PBEsol predicts that PdCo$_8$ (I4/mmm, no. 139) (remark: without LO-TO splitting) has a highest zone-center phonon frequency of 290 cm⁻¹.
LDA predicts that In$_5$Al$_2$As$_5$P$_2$ (R3m, no. 160) (remark: doubtful: the gap is so narrow that the bands may be inverted) has a mean electron effective mass of 0.03 electron masses.
PET-MAD-S 1.6 (machine-learned potential) predicts that K$_2$CaCdSb$_2$ (P$\bar{4}$m2, no. 115) (+2.4% [100] uniaxial strain) has a lowest optical phonon at the zone centre (negative if imaginary) of 66.20 cm⁻¹.
LDA predicts that InGaS$_2$ (P2$_1$/m, no. 11) (ε$_{biax}$ = +2.4% in the (010) plane) has a calculated smallest direct gap of 1.237 eV.
PBEsol predicts that Mn$_4$Pt$_4$BiSb$_3$ (P$\bar{4}$3m, no. 215) has a volume of 19.7 Å³ per atom.
HSE06 predicts that Ba$_4$N$_2$HCl (R$\bar{3}$m, no. 166) has an elastic constant C13 of 21.84 GPa, an elastic constant C33 of 65.22 GPa, an elastic constant C44 of 19.15 GPa, a Poisson's ratio (Hill average) of 0.280, a longitudinal speed of sound in a polycrystal of 3.635 km/s and a transverse speed of sound in a polycrystal of 2.011 km/s.
WC predicts that tetragonal cerium iron silicide CeFe₂Si₂ (I4/mmm) has a density of states within about 0.2 eV of the Fermi level of 1.076 states/eV per atom.
PBEsol gives hafnium germanate (Cmmm, no. 65) (ε$_{biax}$ = +3% in the (001) plane) (remark: without LO-TO splitting) a highest zone-center phonon frequency of 743 cm⁻¹.
LDA predicts that GeF4 (I-43m) has a lowest optical phonon at the zone centre (negative if imaginary) of 159.5 cm⁻¹.
PET-OMat-S (machine-learned potential) gives Ca$_3$S$_2$Se (P$\bar{3}$m1, no. 164) (remark: without LO-TO splitting) a highest zone-center phonon frequency of 297 cm⁻¹.
r2SCAN predicts that L12 Fe$_3$Pt (ε$_{biax}$ = -1.5% in the (111) plane) has a density of states within about 0.2 eV of the Fermi level of 0.839 states/eV per atom, a mean Fermi velocity of 3.268 10⁵ m/s, a spin polarisation near the Fermi level of -73.06 %, a largest spin moment on one atom of 3.080 μB, an energy relative to the unstrained cell of 0.099 meV/atom and a mean in-plane stress, positive in tension of -1.742 GPa. In experiments on unstrained Fe3Pt (Cu3Au type, Pm-3m), the ordered moment is 2.7 μB (for Fe, 4.2 K, atomically ordered).
optB88-vdW predicts that AuCu (Pmmn, no. 59) (remark: doubtful: it relaxed to a cell whose proportions differ from the given one's by over 8%) has a density of states within about 0.2 eV of the Fermi level of 0.277 states/eV per atom and a mean Fermi velocity of 9.756 10⁵ m/s.
PBEsol predicts that V$_2$TiMoSi$_4$ (Pmm2, no. 25) (remark: without LO-TO splitting) has a highest zone-center phonon frequency of 451 cm⁻¹.
r2SCAN predicts that Rb4Li2BiSb (Amm2) (remark: doubtful) has a hole mass (harmonic mean over directions) of 2.651 m_e.
r2SCAN gives hafnium zirconate (I$\bar{4}$m2, no. 119) (ε$_{biax}$ = -0.75% in the (001) plane) a strain normal to the (001) plane of 0.956 %.
SevenNet-0 (machine-learned potential) gives KRuF6 (P312) a volume of 19.7 Å³ per atom.
PBEsol predicts that open-framework elemental silicon (Si24) (Cmcm, no. 63) (+1% biaxial strain in (010), no Poisson relaxation) (remark: without LO-TO splitting) has a highest zone-center phonon frequency of 515 cm⁻¹. Measurements on unstrained Si (diamond cubic, Fd-3m) find a highest zone-centre phonon of 520 cm⁻¹ (single crystal, micro-Raman).
r2SCAN predicts that SrAg$_2$Se$_2$ (P$\bar{3}$m1, no. 164) has an elastic constant C13 of 36.64 GPa, an elastic constant C33 of 82.07 GPa, an elastic constant C44 of 13.86 GPa, a Poisson's ratio (Hill average) of 0.342, a longitudinal speed of sound in a polycrystal of 3.552 km/s and a transverse speed of sound in a polycrystal of 1.739 km/s.
r2SCAN predicts that Al3BN2P2 (P-4m2) has a volume of 12.8 Å³ per atom.
HSE06 gives SrCu2Al (C2/m) a highest zone-centre vibration of the computed cell of 305.1 cm⁻¹.
TASK gives Cu$_2$PbSTeSe (P2$_1$, no. 4) a density of states within about 0.4 eV of the Fermi level of 0.671 states/eV per atom.
HISS predicts that quaternary Heusler MnCoNiSn (ε$_{biax}$ = +0.5% in the (001) plane) has a volume of 14.2 Å³ per atom.
rVV10 gives PNO$_2$Cl$_6$ (C2/m, no. 12) a lowest optical phonon at the zone centre (negative if imaginary) of -263.8 cm⁻¹.
PBEsol+D3 predicts that monoclinic sodium lithium strontium bromide NaLiSrBr₄ (Cm) has a formation energy of -2.00 eV per atom.